Calculated properties

* BaCu6As2 (space group P4/mmm): r2SCAN meta-GGA incompressibility 76 GPa
* TaPdPt2 (space group Pmmn): r2SCAN meta-GGA incompressibility 267 GPa
* GaNb5Sb2 (space group I4/mcm, No. 140): r2SCAN meta-GGA incompressibility 174 GPa
* Ca3Co4Ga4 (space group I-43m, No. 217): r2SCAN meta-GGA incompressibility 75 GPa
* half-Heusler MgNiSb: r²SCAN+rVV10 incompressibility 96 GPa
* ordered TiIn0.2Al0.8 (space group P4/mmm, No. 123): r2SCAN meta-GGA incompressibility 118 GPa
* AgIn31S32 (space group Cm, No. 8): r2SCAN meta-GGA incompressibility 28 GPa
* N2PrTh (space group P4/mmm, No. 123): r2SCAN meta-GGA incompressibility 167 GPa
* Gd4Mg3Co2 (space group P2/m): r2SCAN meta-GGA incompressibility 44 GPa
* FeRh7 (space group P4332): r2SCAN meta-GGA incompressibility 262 GPa
* GaSrZn3 (space group I4mm, No. 107): DFT (PBEsol) incompressibility 60 GPa
* SbSc5Se5 (space group C2/m, No. 12): r²SCAN+rVV10 incompressibility 71 GPa
* BaLa3Se4 (space group P63/mmc, No. 194): r²SCAN+rVV10 incompressibility 65 GPa
* AgSn2Se3 (space group C2/m): r²SCAN+rVV10 incompressibility 65 GPa
* PbC2O4 (space group P-1): r²SCAN+rVV10 incompressibility 32 GPa
* InKTe2 (space group I4/mcm, No. 140): r²SCAN+rVV10 incompressibility 22 GPa
* Sr4Hf3O10 (space group I4/mmm): r²SCAN+rVV10 incompressibility 157 GPa
* BPt2Y (space group P6222, No. 180): r2SCAN meta-GGA incompressibility 171 GPa
* Ni5SbZn2 (space group I4/mmm, No. 139): r2SCAN meta-GGA incompressibility 177 GPa
* CoOPSc (space group P4/nmm, No. 129): r2SCAN meta-GGA incompressibility 127 GPa
* Ag2CuSr3 (space group Pnma, No. 62): r²SCAN+rVV10 incompressibility 31 GPa
* CuNi3O6 (space group P-1, No. 2): r2SCAN meta-GGA incompressibility 111 GPa
* AlSiTe (space group R-3m): r2SCAN meta-GGA incompressibility 25 GPa
* forsterite (Mg2O4Si): DFT (PBEsol) incompressibility 125 GPa; vs observed: bulk modulus = 129 GPa (olivine, adiabatic)
* Ga6O12SeSr4 (space group I-43m, No. 217): r2SCAN meta-GGA incompressibility 81 GPa
* Ba9Nb10O30 (space group P-1, No. 2): r2SCAN meta-GGA incompressibility 188 GPa
* Ti8O13 (space group R-3): r²SCAN+U incompressibility 162 GPa
* HfN2Zr2 (space group C2/m, No. 12): r2SCAN meta-GGA incompressibility 200 GPa
* Mg2N3Ta (space group C2/m, No. 12): r2SCAN meta-GGA incompressibility 200 GPa
* Sc3Hf2N4 (space group C2/m): r2SCAN meta-GGA incompressibility 190 GPa
* B4O7Sr (space group Pmn21, No. 31): r2SCAN meta-GGA incompressibility 160 GPa
* β-Cu2V2O7 (space group C2/c): r2SCAN meta-GGA incompressibility 80 GPa; vs observed: bulk modulus = 53.9 GPa (single crystal, single-crystal X-ray diffraction in helium)